Computed values

[DFT-PBE] AuAg3, film, in (111) orientation,, film thickness ~9 Å: vacuum work function = 4.59 eV
[DFT-PBE] In3Ni2, film, in (0001) orientation,, approx. thickness 10 Å, Au instead of the outermost In: vacuum work function = 4.63 eV
[DFT-PBE] Al2Ga2Sc3Hf in C2/m, monoclinic: average nearest-neighbor distance around Sc (CN = 12) = 3.000 Å, average nearest-neighbor distance around Hf (CN = 12) = 3.000 Å
[vdW-DF-C09] TaTi3Si4 in Pmmm: near-Fermi-level density of states (DOS, window half-width ≈ 0.4 eV) = 0.600 states/eV per atom
[DFT (r2SCAN)] Ti5C2N3 in C2/m, monoclinic, substitutional P on the C site (P_C), substituted fraction x = 1/6: substitution energy = 2.09 eV
[DFT-PBEsol] tetragonal perovskite barium titanium oxide, neutral interstitial Ti (Ti_i), biaxial ε_∥ = -1% on (001), 40 atoms/cell (remark: doubtful): total magnetic moment per cell = 2.057 Bohr magnetons
[rev-vdW-DF2] Nb3CN2 in P-6m2, hexagonal, neutral vacancy on the N sublattice (V_N), calculated in a cell of 24 atoms: near-Fermi-level density of states (DOS, window half-width ≈ 0.4 eV) = 0.370 states/eV per atom
[r2SCAN+rVV10] WSSe in P-3m1, trigonal, two-dimensional (2D) nanosheet, 4L: computed band gap = 0.87 eV; vs observed: WSSe (P3m1): optical gap 1.9 eV (film, 1 layer, 0 K, photoluminescence)
[DFT-PBEsol] Sc2Ni2In in P4/mbm, neutral Sc-on-In antisite, 30-atom cell (remark: doubtful: the average over energy may be far from the value at the Fermi level itself, and can even change the other way): near-Fermi-level density of states (DOS, window half-width ≈ 0.4 eV) = 0.735 states/eV per atom
[DFT (LDA)] tetragonal germanium oxide(110), 9.5-Å-thick slab: E_vac − E_CBM = 6.83 eV
[DFT (LDA)] arsenolamprite (arsenic), two-dimensional (2D) nanosheet, 3L: vacuum work function = 4.35 eV; vs observed: As (R-3m): work function 4.8 eV
[DFT (r2SCAN)] SrTaNO2 in Pmc21, (010) surface, 5.7 Å film: E_vac − E_CBM = 0.69 eV